Simulation summary

Zn2NCl (Pna21), (010) surface, 10.9 Å film | HSE06 | calculated direct gap E_g,dir: 3.575 eV [experiment: bulk Zn2NCl (Pna21): band gap 3.21 eV]
Li3Bi, (0001) thin film, around 8 Å in thickness | HSE03 | calculated direct gap E_g,dir: 1.281 eV
ScAl2In3N6 (C2/m) | PBEsol | calculated direct gap E_g,dir: 2.243 eV
beta-Ge3N4 (P63/m), (0001) facet, 4.7 Å thick layer | PBEsol+D3(BJ) | calculated direct gap E_g,dir: 0.380 eV
GaN, (110) thin film, ~8 Å thick, outermost Ga replaced by Al | HSE06@PBE | calculated direct gap E_g,dir: 3.276 eV
Bi2InSbTe6 (Pm), sheet, 2 layers | PBE+D3 | calculated direct gap E_g,dir: 0.538 eV
InAl2P3 (I-4m2) | optB88-vdW | calculated direct gap E_g,dir: 1.931 eV
6H-ZnS, (10-10) facet, 11.1 Å thick layer | PBE0@PBE | calculated direct gap E_g,dir: 2.754 eV [experiment: bulk ZnS (6H, P63mc): band gap 3.84 eV]
BiSbSeTe2 (R3m), free-standing 2D crystal, 1 ML | r²SCAN+rVV10 | calculated direct gap E_g,dir: 1.382 eV
BiSb3Se3Te3 (Cm) | PBE0@PBE (remark: doubtful: the step to a band edge, which was taken from another method's bands, may not hold here) | calculated direct gap E_g,dir: 0.438 eV
O1-NiO2 (P-3m1), free-standing 2D crystal, 3-layer | HSE06 | calculated direct gap E_g,dir: 2.656 eV
CdSiCl6 (R3), sheet, 2 layers | HSE06 | calculated direct gap E_g,dir: 5.151 eV
In3NAs2 (Imm2), (100) facet, 6.0 Å thick layer | HSE03 | calculated direct gap E_g,dir: 1.264 eV
ordered Cd0.2Hg0.8S (Imm2), (100) facet, 8.3 Å thick layer | HSE06 | calculated direct gap E_g,dir: 1.738 eV
BN (P-6m2), sheet, 1 layer | HSEsol | calculated direct gap E_g,dir: 6.088 eV [experiment: BN (hexagonal (h-BN), P63/mmc): smallest direct gap 6.45 eV (film, doped, 300 K, photocurrent excitation spectroscopy)]
ordered Sc0.5Ga0.25Al0.25N (P4/mmm), (110) facet, 8.7 Å thick layer | SCAN | calculated direct gap E_g,dir: 0.766 eV
InP, (110) film, about 8 Å thick | HSE03 | calculated direct gap E_g,dir: 1.867 eV
Al4As3F3 (Cm), (010) facet, 4.0 Å thick layer | PBE | calculated direct gap E_g,dir: 2.463 eV
Li2SbNbO6 (Amm2), (010) facet, 6.6 Å thick layer | PBEsol | calculated direct gap E_g,dir: 2.283 eV
chalcopyrite MgSnP2, (110) facet, 4.2 Å thick layer | PBEsol | calculated direct gap E_g,dir: 1.519 eV
ordered Hf0.5Zr0.5O2 (Pmmn), (100) facet, 7.1 Å thick layer | LAK | calculated direct gap E_g,dir: 4.155 eV
ordered MoTe1.5S0.5 (Cm) | HSE06@PBE | calculated direct gap E_g,dir: 1.368 eV
Be3ZnO4 (Amm2) | PBE | calculated direct gap E_g,dir: 3.536 eV
Cs3HF2 (Immm), (001) facet, 12.8 Å thick layer | HSE06@PBE | calculated direct gap E_g,dir: 3.921 eV
rutile MgF2 (P42/mnm), (110) facet, 6.5 Å thick layer | HSE06@PBE | calculated direct gap E_g,dir: 8.329 eV [experiment: bulk MgF2 (P42/mnm): optical gap 11.8 eV (single crystal, approximate one-photon absorption edge)]
ordered Ge0.5Si0.5O2 (C2/m), (100) facet, 8.7 Å thick layer | r2SCAN | calculated direct gap E_g,dir: 1.257 eV
KCaCO3F (P-6m2), (11-20) facet, 10.3 Å thick layer | PBE | calculated direct gap E_g,dir: 3.957 eV
InAl2N3 (Cmc21), (110) facet, 4.9 Å thick layer | PBE0@PBE | calculated direct gap E_g,dir: 2.802 eV
CdCl2 (R-3m) | HSE06 | calculated direct gap E_g,dir: 4.860 eV [experiment: band gap 6.4 eV (single crystal, near-normal-incidence reflectance)]
ordered Mg0.5Cd0.5S0.5Se0.5 (P3m1) | HSE06@PBE | calculated direct gap E_g,dir: 2.611 eV
ScN, (001) thin film, ~9 Å thick, outermost Sc replaced by Al | TPSS | calculated direct gap E_g,dir: 0.558 eV
LaSH (P4/nmm), (100) facet, 12.2 Å thick layer | r²SCAN+SOC | calculated direct gap E_g,dir: 1.126 eV